Ni5P4 (P63mc): calculated and measured properties

Volume
- calculated, DFT (r2SCAN): 11.92 Å³/atom
- measured: 12.20 Å³/atom (293 K, diffraction)